Computed values

When CrSeS (space group P3m1, #156) is calculated with SCAN, the net spin moment is 0.74 μB/atom.

We ran DFT-LDA on trigonal iron thiogallate (antiferromagnetic order between adjacent (10-10) planes) and found that its net spin moment is 0.00 μB/atom.

We ran DFT (PBEsol) on MoCoPt2 (space group Pmm2, #25) (+−+− spin arrangement) and found that its net spin moment is 0.00 μB/atom.

We ran HSE06 hybrid DFT on CoRh6Ni (space group I4/mmm, #139) (using the CoRh6Pt cell parameters) (remark: doubtful) and found that its net spin moment is 0.33 μB/atom.

When Sn2MnSe3S3 (space group Cm, #8) is calculated with rVV10, the net spin moment is 0.33 μB/atom.

When YFeB (space group P4/nmm, #129) is calculated with DFT-LDA, the net spin moment is 0.00 μB/atom.

When Ni2Co7 (space group Immm, #71) is calculated with N12, the net spin moment is 1.34 μB/atom.

When C12H24MnN6O2S4 (space group P21/c) is calculated with rVV10, the net spin moment is 0.10 μB/atom.

We ran LAK on ordered MnGa0.2Al0.8 (space group P4/mmm, #123) and found that its net spin moment is 1.68 μB/atom.

We ran HSE06 hybrid DFT on MnCoB2 (space group Pmc21, #26) (remark: doubtful: it relaxed to a cell whose proportions differ from the given one's by over 8%) and found that its net spin moment is 1.23 μB/atom. Experiment gives Co0.5Mn0.5B (alloy, Pnma) a saturation moment per atom of 0.4245 μB (VSM).

When perovskite FeTiO3 (space group Pnma) is calculated with M06-2X (remark: not the ground state), the net spin moment is 0.80 μB/atom.

We ran PBEsol+U on UTl3 (space group Pm-3m, #221) and found that its net spin moment is 0.00 μB/atom.

We ran HSE06 hybrid DFT on CuV2O6 (copper metavanadate) (space group P-1, #2) (uniaxial strain ε = -1% along [001]) and found that its net spin moment is 0.11 μB/atom.

We ran DFT (PBEsol) on FeRuIr4 (space group P2/m, #10) and found that its net spin moment is 0.32 μB/atom.

We ran HSE06 hybrid DFT on Na2FeSnSe4 (space group I-4, #82) (remark: not the ground state) and found that its net spin moment is 0.00 μB/atom.

When Co2Cu3 (space group R-3m, #166) is calculated with r2SCAN meta-GGA, the net spin moment is 0.72 μB/atom.

When Hf3RhCo4Ir4 (space group P2/m) is calculated with r2SCAN meta-GGA, the net spin moment is 0.63 μB/atom.

When WTi3O8 (space group Immm) (-1.2% biaxial strain in the (001) plane) is calculated with r2SCAN meta-GGA, the net spin moment is 0.16 μB/atom.

We ran DFT (PBEsol) on TiNbMo2O6 (space group R3) (on the lattice of TiVMo2O6) and found that its net spin moment is 0.04 μB/atom.

We ran HSE06 hybrid DFT on MnRuCl6 (space group C2/m, #12) and found that its net spin moment is 0.87 μB/atom.

We ran DFT (PBEsol) on Fe2WCSn (space group P4/mmm, #123) and found that its net spin moment is 0.69 μB/atom.

We ran HSE06 hybrid DFT on wolframite-type nickel molybdate (space group P2/c, #13) (+1.6% [010] uniaxial strain, lateral dimensions fixed) and found that its net spin moment is 0.33 μB/atom.

When MnFe3 (space group Pmma, #51) (uniaxial strain ε = +1.5% along [100]) is calculated with DFT (PBEsol), the net spin moment is 1.78 μB/atom.

When Nb3Mn5Co3Zn (space group P3m1, #156) (uniaxial strain ε = +1.5% along [0001]) is calculated with BLYP, the net spin moment is 0.10 μB/atom.

When TaMnGe (space group P-62m) is calculated with r2SCAN meta-GGA, the net spin moment is 0.89 μB/atom.

We ran r2SCAN meta-GGA on Mn2Zr2CSn2 (space group I4/mmm, #139) (using the Mn2Zr2CGe2 cell parameters) and found that its net spin moment is 0.90 μB/atom.

When Ce2S2Te (space group P-3m1, #164) (using the Lu2S2Te cell parameters) is calculated with WC, the net spin moment is 0.40 μB/atom.

We ran SCAN+rVV10 on NbCu7 (space group Fm-3m, #225) and found that its net spin moment is 0.24 μB/atom.

When Co3Ni7 (space group Amm2, #38) is calculated with rMS-RPBEl, the net spin moment is 1.01 μB/atom.

When CsScMnI6 (space group P312, #149) (under biaxial strain of +3% in the (0001) plane) is calculated with MGGAC, the net spin moment is 0.56 μB/atom.

We ran PBEsol+SOC on VPd6In (space group P4/mmm, #123) and found that its net spin moment is 0.05 μB/atom.

We ran rVV10 on Ni3In (space group Pm-3m, #221) (shear strain of +1.8% between the [110] and [001] directions) and found that its net spin moment is 0.18 μB/atom.